Computed values

[rev-vdW-DF2] orthorhombic Au₃Cu₅ (space group #65), pressurized to 12 GPa: calculated band-gap energy = 0.00 eV
[rVV10] triclinic CrBr₂Cl (space group #1): calculated band-gap energy = 1.43 eV
[HSE06] monoclinic WVGeSi₃ (space group #8): calculated band-gap energy = 0.00 eV
[HSE12s] tetragonal Ta₃In (space group #123), +1.6% [001] uniaxial strain: calculated band-gap energy = 0.00 eV
[HSE06] orthorhombic BeZn₂SSe₂ (space group #44): calculated band-gap energy = 3.20 eV
[HSE06] orthorhombic Ru₂C (space group #58): calculated band-gap energy = 0.00 eV
[HSE06] tetragonal CaCu₂Sn (space group #123): calculated band-gap energy = 0.00 eV
[r2SCAN+D3(BJ)-ATM] trigonal AlB₂P₃ (space group #156), pressurized to 12 GPa: calculated band-gap energy = 0.00 eV
[HSE06] SrSn2Br5Cl (space group Cm), on the lattice of SrPb2Br5Cl: calculated band-gap energy = 3.45 eV
[r2SCANh] HfTi3Ru2Pt2Sb4 (space group C2): calculated band-gap energy = 1.54 eV
[HSE06+D3(BJ)] trigonal ordered GaTe₀.₇₅Se₀.₂₅ (space group #156), pressurized to 6 GPa: calculated band-gap energy = 0.42 eV
[HSE06] tetragonal Y₄Fe₄B₃C (space group #107): calculated band-gap energy = 0.00 eV
[HSE06] triclinic AgSnF₃ (space group #1): calculated band-gap energy = 2.73 eV
[r2SCAN+D3(BJ)] beta-tellurium trioxide, +1.6% [0001] uniaxial strain, lateral dimensions fixed: calculated band-gap energy = 1.83 eV; vs experiment: unstrained TeO3 (VF3-type rhombohedral (phase I, beta-TeO3), R-3c): band gap = 3.25 eV (powder)
[PBEsol+DMFT] cubic HfNb₃C₄ (space group #221): calculated band-gap energy = 0.00 eV
[PBEsol] tetragonal NaLiTe (space group #131): calculated band-gap energy = 2.41 eV
[HSE06] cubic NbRhGe (space group #216), +1% [110] uniaxial strain: calculated band-gap energy = 1.32 eV
[N12-SX] InGaAsSb (space group Pmn21): calculated band-gap energy = 0.00 eV
[CAM-B3LYP] rhombohedral Sc₂YGaN₄ (space group #160), cell parameters taken from Sc₂InGaN₄: calculated band-gap energy = 4.71 eV
[r2SCAN] tetragonal W₄Nb₇Mo (space group #139), cell parameters taken from Ta₄Nb₇Mo: calculated band-gap energy = 0.00 eV
[r2SCAN] PdIn (space group Pnma): calculated band-gap energy = 0.00 eV; vs experiment: PdIn (B2, Pm-3m): band gap = 0 eV (a metal, no gap)
[HSEsol] tetragonal YPt₃P (space group #99), biaxially strained by -2% in the (001) plane: calculated band-gap energy = 0.00 eV
[MGGAC] hexagonal zinc sulfide, +6.75% shear, axes [0001] and [11-20]: calculated band-gap energy = 3.27 eV; vs experiment: unstrained ZnS (2H, P63mc): band gap = 3.91 eV (2 K, gap at Gamma)
[HSE06] Cu2SnS3 (space group Imm2), at 6 GPa (remark: doubtful): calculated band-gap energy = 0.75 eV
[HSE06] orthorhombic Cs₂PbBrI₃ (space group #71), biaxially strained by +0.8% in the (001) plane: calculated band-gap energy = 2.51 eV
[PBEsol+D3(BJ)] trigonal Hg₃SSe₂ (space group #156), -2.4% [11-20] uniaxial strain, lateral dimensions fixed: calculated band-gap energy = 0.00 eV
[HISS] SrTiPt2Ga (space group I-4m2), -1.5% biaxial strain in the (001) plane, other dimensions held: calculated band-gap energy = 0.00 eV
[HSE06] NaCrTiS4 (space group Cm), at 2.5 GPa: calculated band-gap energy = 1.05 eV
[HSE06] tetragonal BeAg₂SnSe₄ (space group #121): calculated band-gap energy = 0.75 eV
[HSE06] ZrCu2Sn (space group P63/mmc): calculated band-gap energy = 0.00 eV
[HSE06] tetragonal TiWCu (space group #129), under biaxial strain of +3.6% in the (110) plane, other dimensions fixed: calculated band-gap energy = 0.00 eV
[GLLB-SC] Ga2BAs3 (space group I-4m2): calculated band-gap energy = 0.96 eV